First-principles data

Compound	Space group	Case	Method	Remark	Result	experimental value
Ba5P4	Cmce	-	r2SCAN and r2SCAN+rVV10	-	static permittivity 22	-
chalcopyrite copper aluminum telluride	-	Cu 2p3/2 core-level photoemission	HSE06	-	binding energy from the valence band top 930.01 eV	-
calcium dioxide (CaO2)	C2/c	free holes	HSE06 + spin-orbit coupling	-	Seebeck coefficient at 900 K (doping 1e+18 per cm³) 858 μV/K; Seebeck coefficient at 900 K (doping 1e+19 per cm³) 660 μV/K; Seebeck coefficient at 900 K (doping 1e+20 per cm³) 461 μV/K; Seebeck coefficient at 900 K (doping 1e+21 per cm³) 265 μV/K	-
orthorhombic holmium manganite	-	temperature: 600 K	r2SCAN+U	-	lattice thermal conductivity within one 100 nm grain (a) 2.1 W/(m K); lattice thermal conductivity within one 100 nm grain (b) 2.9 W/(m K); lattice thermal conductivity within one 100 nm grain (c) 2.4 W/(m K)	-
BaCa6O(PO4)4	R-3m	-	r²SCAN	without LO-TO splitting	top optical phonon 1092 cm-1	-
InGaSnF6	P3m1	-	r2SCAN+rVV10	has imaginary modes; without LO-TO splitting	top optical phonon 535 cm-1	-
spinel cadmium thiochromite	-	-	r2SCAN and HSE06	-	electronic permittivity 7.30; ionic permittivity 3.01; refractive index 2.70; birefringence 0.000; reflectance below the gap 0.211; electronic polarisability 22.0 Å³ per formula unit	electronic permittivity 7 (normal cubic spinel, single crystal, 300 K, far-infrared reflectivity fit), refractive index 2.84 (spinel, at 10000 nm, 298 K, ellipsometry)
Mg2VO3(PO4)	Cm	-	r²SCAN	-	largest Pockels coefficient 4.52 pm/V; largest n3r 29.7 pm/V; largest n3r over the permittivity along the field 2.13 pm/V	-
Y3Si6N11	P4bm	-	r²SCAN	-	highest phonon frequency 1214 cm-1; highest longitudinal phonon frequency at gamma 1214 cm-1; mean phonon frequency 526 cm-1; Debye temperature of the mean phonon frequency 1008 K; widest phonon gap 92 cm-1; zero point energy 97.7 meV/atom	-
behoite (beryllium dihydroxide)	-	free holes	r2SCAN + spin-orbit coupling	-	Seebeck coefficient at 300 K (doping 1e+18 per cm³) 688 μV/K; Seebeck coefficient at 300 K (doping 1e+19 per cm³) 491 μV/K; Seebeck coefficient at 300 K (doping 1e+20 per cm³) 305 μV/K; Seebeck coefficient at 300 K (doping 1e+21 per cm³) 164 μV/K	-
AgScSe2	P212121	-	r²SCAN	-	band edge's slope at 300 K (conduction edge at a fixed lattice) -0.17 meV/K; band edge's zero point shift (conduction edge at a fixed lattice) -48 meV; band edge's shift at 300 K (conduction edge at a fixed lattice) -78 meV	-
Na2GeTeO6	P-31c	free holes	HSE06 + spin-orbit coupling	The holes are so heavy that they may hop rather than move in bands, which the calculation assumes	Seebeck coefficient at 900 K (doping 1e+18 per cm³) 952 μV/K; Seebeck coefficient at 900 K (doping 1e+19 per cm³) 754 μV/K; Seebeck coefficient at 900 K (doping 1e+20 per cm³) 555 μV/K; Seebeck coefficient at 900 K (doping 1e+21 per cm³) 356 μV/K	-
Cs2PtC2	P-3m1	free holes	HSE06 + spin-orbit coupling	-	Seebeck coefficient at 300 K (doping 1e+18 per cm³) 676 μV/K; Seebeck coefficient at 300 K (doping 1e+19 per cm³) 477 μV/K; Seebeck coefficient at 300 K (doping 1e+20 per cm³) 278 μV/K; Seebeck coefficient at 300 K (doping 1e+21 per cm³) 71 μV/K	-
MgCrP2O7	C2	-	r2SCAN+U and HSE06	-	strongest infrared line 1053 cm-1; strongest infrared line's intensity 1766 km/mol; total infrared intensity 8216 km/mol; highest polar longitudinal frequency 1259 cm-1	-
Pt5ZnAs	P4/mmm	-	r²SCAN	-	rms displacement at 298 K (Pt, c) 0.092 Å; rms displacement at 298 K (Pt, perpendicular to c) 0.078 Å; rms displacement at 298 K (Zn, c) 0.096 Å; rms displacement at 298 K (Zn, perpendicular to c) 0.093 Å; rms displacement at 298 K (As, c) 0.068 Å; rms displacement at 298 K (As, perpendicular to c) 0.085 Å	-
SrSc4Si5O17	P21/m	-	r²SCAN	-	isochoric specific heat at 298 K 0.660 J/(g K)	-